We ran HSE06 on Sr2PtAl (R3m, No. 160) (+1.2% biaxial strain in the (0001) plane) and found that its calculated band-gap energy is 0.00 eV.
When C8H18N2O4 (C2/m) is calculated with HSE06+D3(BJ), the calculated band-gap energy is 6.79 eV.
We ran OFR2 on MgLa3O (Pm-3m, No. 221) (-2% uniaxial strain along [001]) and found that its calculated band-gap energy is 0.00 eV.
When Ca2LaInS4 (P2/m, No. 10) is calculated with HSE06, the calculated band-gap energy is 0.44 eV.
We ran HSE06 on MnP-type PdGe (Pnma, No. 62) and found that its calculated band-gap energy is 0.00 eV.
We ran evGW0@r²SCAN on VPO5 (P42/mbc) (+1% uniaxial strain along [001]) and found that its calculated band-gap energy is 4.41 eV.
When SrPd3B (Imma, No. 74) (on the lattice of SrNi3B) is calculated with HISS, the calculated band-gap energy is 0.00 eV.
We ran DD-RSH-CAM on C2H10N2O5 (P2_12_12, No. 18) (at 8 GPa) and found that its calculated band-gap energy is 7.54 eV.
We ran r2SCAN on Ag4CuIn3 (P3m1, No. 156) (-0.8% biaxial strain in the (11-20) plane) and found that its calculated band-gap energy is 0.00 eV.
We ran PBEsol on In4Ga3As6Sb (R3m, No. 160) and found that its calculated band-gap energy is 0.00 eV.
We ran AK13 on Hf2FePtSb2 (I-42d, No. 122) (+2.4% biaxial strain in the (001) plane, other dimensions held) and found that its calculated band-gap energy is 1.24 eV.
Measurements on CdSe0.8Te0.2 (alloy, P63mc) find a band gap of 1.56 eV (film, optical absorption). When ordered CdSe0.8Te0.2 (I4/mmm, No. 139) is calculated with HSE06, the calculated band-gap energy is 0.00 eV.